Task: estimate the r2SCAN+D3(BJ)-ATM result for the (010) surface of monoclinic Cu2GeS3 [Cc] (11.3 Å film).
Answer: calculated smallest direct gap 0.745 eV
In experiments on bulk Cu2GeS3 (Cc), the band gap is 1.65 eV (powder, 295 K, quantum-efficiency edge).

Task: estimate the PBE+D3(BJ) result for the (001) surface plane of rock salt LaTe (6.4 Å thick film).
Answer: surface energy 0.6 J/m²

Q: What does GGA-PBE give for the (001) surface of ZrTi2N3 [Immm] (13.9 Å film)?
A: The surface energy is 2.7 J/m².

Q: What does HSE give for a 2D sheet of B1 P1 [P63/mmc] (4 layers thick)?
A: The calculated smallest direct gap is 0.600 eV.
Experimentally, B1 P1 (F-43m) has a smallest direct gap of 4.25 eV (film, photo- and electroreflectance).

Q: What does r2SCAN+D3(BJ) give for Mo2 S8 Ta1 W1 [P3m1]?
A: The lattice parameter along the a axis is 3.209 angstrom and the c-axis length is 24.58 angstrom.

Task: estimate the GGA-PBE result for the (100) surface plane of Hf1 O4 Zr1 [I-4m2] (8.0 Å thick film).
Answer: surface energy 0.9 J/m²

Task: estimate the GGA-PBE result for Mg4 O7 Zn3 [C2/m].
Answer: min. optical phonon freq. at Γ (imag. as negative) 127.7 cm^-1

Task: estimate the GGA-PBE result for the (11-20) surface of Sn2CSi [P3m1] (7.8 Å film).
Answer: mean NN distance 2.269 angstrom, film thickness (nucleus to nucleus) 7.251 angstrom and shortest nearest-neighbor distance 2.102 angstrom

Task: estimate the WC result for L12 FePd3.
Answer: DOS near E_F (about ±0.4 eV) 1.009 states/eV per atom, spin polarisation near the Fermi level -43.98 % and largest single-site spin moment (m_max) 3.385 μB
In experiments on it, the ordered moment is 2.7 μB (Cu3Au type, for Fe).

Q: What does GGA-PBEsol give for the (001) surface plane of B1 ScSb (14.7 Å thick film)?
A: The DOS near E_F (about ±0.2 eV) is 0.184 states/eV per atom.

Q: What does r2SCAN+D3(BJ) give for S8 Ta1 W2 Zr1 [Pmm2]?
A: The DOS near E_F (about ±0.4 eV) is 0.389 states/eV per atom.

Q: What does revTPSS give for the (100) surface plane of Ge1 Pb1 S1 Se1 [Pmn21] (6.1 Å thick film)?
A: The conduction band minimum below the vacuum level is 4.0 eV.

Q: What does LDA give for the (100) surface plane of Ca1 Li2 O4 Si1 [I-42m] (10.1 Å thick film) (remark: doubtful: the cell may not be fully relaxed)?
A: The calculated smallest direct gap is 3.802 eV.

Task: estimate the GGA-PBE result for Hf1 N2 W1 [P-6m2].
Answer: DOS near E_F (about ±0.4 eV) 0.304 states/eV per atom

Task: estimate the r²SCAN result for a (001) surface slab of Al2 Cu2 Pt1 (film thickness ca. 13 Å, Miller indices {110} in the underlying tetragonal lattice, Co substitution at the outermost Cu positions) (remark: doubtful).
Answer: E_vac − E_F 3.8 eV

Task: estimate the LDA result for the point defect Sn(Bi) in Bi1 Se4 V1 [P-6m2] (on 1 of 4 sublattice sites).
Answer: DOS near E_F (about ±0.4 eV) 0.612 states/eV per atom, spin polarisation near the Fermi level -11.00 %, net magnetic moment of the simulation cell (spin only) 3.577 μB and largest single-site spin moment (m_max) 1.166 μB

Q: What does r2SCAN+rVV10 give for the (110) surface plane of B1 PbSe (13.2 Å thick film)?
A: The conduction band minimum below the vacuum level is 3.6 eV.
When PbSe (Fm-3m) is measured, the electron affinity is 4.2 eV.

Q: What does LDA give for the (100) surface plane of Ag2 Sn2 Sr1 [I4/mmm] (6.9 Å thick film)?
A: The E_vac − E_F is 4.2 eV.

Task: estimate the rVV10 result for a sheet of 2H-NbS2 [P63/mmc] (2 layers).
Answer: E_vac − E_F 6.2 eV

Q: What does GGA-PBEsol give for SnGe2Si11C2 [Cm]?
A: The volume is 18 Å3/atom.

Q: What does r²SCAN give for Co2 Cs4 F12 Li1 Na1 [R3m]?
A: The net spin moment is 0.4 Bohr magnetons per atom.

Q: What does LDA give for the (110) surface plane of ZB InP (6.3 Å thick film)?
A: The ionization energy is 5.4 eV.
Measurements on the (110) surface of InP (F-43m) find an ionisation energy of 5.85 eV ((110) face, photoemission).

Q: What does GGA-PBEsol give for Rh3Se8 [R-3]?
A: The DOS near E_F (about ±0.4 eV) is 0.286 states/eV per atom.

Q: What does LDA give for the (100) surface plane of lautite (CuAsS) (11.2 Å thick film)?
A: The surface energy is 0.6 J/m².